Computed values

We ran r2SCAN on B2 RuTi (Pm3̄m) and found that its E_form is -0.85 eV atom⁻¹. Measurements on it find a formation enthalpy of -154 kJ/mol (by calorimetry).
We ran MS2 on trigonal GaInN₂ (P3m1) (remark: doubtful: it includes the strain energy of another functional's geometry) and found that its E_form is -0.13 eV atom⁻¹.
When hexagonal CdScGe (P6₃mc) is calculated with optB86b-vdW (remark: doubtful: it includes the strain energy of another functional's geometry), the E_form is -0.36 eV atom⁻¹.
When tetragonal VZrGe₂ (P4/mmm) is calculated with r2SCAN (remark: doubtful), the E_form is -0.30 eV atom⁻¹.
We ran PBEsol on tetragonal HfTaN (P4/nmm) and found that its E_form is -0.86 eV atom⁻¹.
When TiNbC (P3m1) is calculated with PBEsol, the E_form is -0.60 eV atom⁻¹.
We ran PBE on YC6 (Pm-3m) and found that its E_form is 2.00 eV atom⁻¹.
We ran MACE-MPA-0 (machine-learned potential) on φ-In₂Ag (I4/mcm) and found that its E_form is -0.04 eV atom⁻¹.
When tetragonal Al₂Ge (I4/mcm) is calculated with MACE-MPA-0 (machine-learned potential), the E_form is 0.11 eV atom⁻¹.
When monoclinic ZnMg₃Se₄ (Cm) is calculated with PBE, the E_form is -1.11 eV atom⁻¹.
When tetragonal NaKTe (P4/nmm) is calculated with PET-OMat-S (machine-learned potential), the E_form is -1.01 eV atom⁻¹.
When 6H-SiC is calculated with PBEsol, the E_form is -0.27 eV atom⁻¹. In the lab, it shows a formation enthalpy of -65.2 kJ/mol (6H, 298 K).
When hexagonal MoW₂N₃ (P6̄m2) is calculated with r2SCAN, the E_form is -0.26 eV atom⁻¹.
We ran PET-OMat-S+D3(BJ) (machine-learned potential) on orthorhombic RuSe₂ (Pnnm) and found that its E_form is -0.45 eV atom⁻¹. Experiment gives RuSe2 (Pa-3) a formation enthalpy of -162.1 kJ/mol (298.15 K, static decomposition pressures).
We ran r2SCAN+D3(BJ) on trigonal HgCdS₂ (P3m1) and found that its E_form is -0.52 eV atom⁻¹.
When SrAlGe (P-6m2) is calculated with PBE, the E_form is -0.46 eV atom⁻¹.